Simulation summary

formula & space group & system & experiment & functional & remark & result \\
\hline
hcp Fe & P63/mmc, hexagonal & +3.38% [1-100]/[11-20] shear strain & - & LDA & - & ⟨dNN⟩ 2.350 Å; shortest Fe–X distance (X in the first shell) 2.350 Å; d_max from Fe to its first coordination shell 2.442 Å \\
TiPtSi2 & Pm, monoclinic & - & - & GGA-PBEsol & - & formation energy from the elements -0.61 eV per atom \\
Li4YVO6 & C2, monoclinic & - & - & GGA-PBEsol & - & calculated smallest direct gap 1.879 eV \\
C & - & sheet, uniaxially strained in-plane by +4%, normal to a shortest lattice vector, remaining dimensions unchanged & - & GFN1-xTB (tight binding) & - & min. optical phonon freq. at Γ (imag. as negative) 785.7 cm-1 \\
WO3 & Pm-3m & +1% uniaxial strain along [001] & - & rev-vdW-DF2 & - & E_strained − E_unstrained 2.591 meV/atom; σ (uniaxial, tension positive) 5.950 GPa \\
Cs6Cl5Br & Cmmm, orthorhombic & - & - & GGA-PBE & doubtful: it includes the strain energy of another functional's geometry & formation energy from the elements -1.91 eV per atom \\
rhombohedral In2O3 & - & - & formation enthalpy = -925.92 kJ/mol, or -1.9193 eV/atom (α, 298 K) & LDA & - & formation energy from the elements -1.80 eV per atom \\
W3Ge2Si4 & Cm & - & - & r²SCAN & - & formation energy from the elements -0.14 eV per atom \\
Ti3MoRuCo & P4mm, tetragonal & - & - & GGA-PBEsol & - & calculated electronic band gap 0.00 eV \\
CaCrZn6Al3 & P63/mmc, hexagonal & - & - & GGA-PBE & - & net magnetic moment μ 0.00 μB/atom \\
HfTiB2 & Pmc21 & -4.5% biaxial strain in the (001) plane & - & PET-OMat-S (machine-learned potential) & - & E_strained − E_unstrained 75.20 meV/atom; average in-plane stress (σxx + σyy)/2 (tensile > 0) -24.25 GPa \\
Ca2Mg2OF6 & Pmmn, orthorhombic & -2% equibiaxial strain in (001) & - & PBE+D3(BJ) & - & calculated electronic band gap 4.88 eV \\
Ta2O5 & Cmmm & - & Ta2O5 (Amm2): band gap = 4.0 eV (powder, diffuse reflectance) & GGA-PBEsol & - & calculated smallest direct gap 2.768 eV \\
CdZnTe2 & R3m & - & - & vdW-DF-C09 & - & min. optical phonon freq. at Γ (imag. as negative) 32.75 cm-1 \\
ordered Ba0.5Sr0.5Pd2P2 & C2/m, monoclinic & - & - & GGA-PBE & - & mean distance between the phosphorus site and the 5 closest atoms 2.490 Å \\
YScInN3 & P3m1, trigonal & - & - & AM05 & doubtful & hole conductivity effective mass (directional harmonic mean) 0.425 m0 \\
La2TaAsO8 & Cm, monoclinic & -2% equibiaxial strain in (001) & - & GGA-PBEsol & - & E_strained − E_unstrained 3.450 meV/atom; average in-plane stress (σxx + σyy)/2 (tensile > 0) -1.942 GPa \\
ordered Si0.5Ge0.25Sn0.25 & P-4m2, tetragonal & (001)-plane biaxial strain: +2%, cell clamped out of plane & - & GGA-PBEsol & - & min. optical phonon freq. at Γ (imag. as negative) 75.82 cm-1 \\
NbMoN2 & P-3m1 & on the lattice of VMoN2 & - & GGA-PBE & - & electronic DOS in a window of about ±0.4 eV centered on the Fermi energy 0.369 states/eV per atom \\
MnCoNi2 & R3m & - & - & MEAM (force field) & - & mean atomic volume 11.3 Å^3/atom \\
Rb2Ag4Mn2O5 & P21/c, monoclinic & - & - & PBE+U & - & net magnetic moment μ 0.00 μB/atom \\
beta-GeTe & - & - & GeTe (R3m): longitudinal speed of sound = 3437 m/s, Debye temperature = 166 K (calorimetric, from liquid-helium-range heat capacity); GeTe (rhombohedral, R3m): Poisson's ratio = 0.25 (ceramic, 300 K, derived from ultrasonic sound velocities), transverse speed of sound = 1.959 km/s (ceramic, 300 K, ultrasonic flaw detector) & GGA-PBE & - & polycrystalline Poisson's ratio ν (Hill average) 0.169; isotropic aggregate VP 4.121 km/s; polycrystalline shear wave velocity 2.601 km/s; elastic Debye temperature θD 281.9 K \\
Mg2AsCl & R3m & - & - & GGA-PBE & without LO-TO splitting & highest phonon wavenumber at q = 0 (without LO–TO splitting) 317 cm-1 \\
Zn3HgSTe3 & P3m1 & - & - & Stillinger-Weber (force field) & - & bulk modulus B 63 GPa \\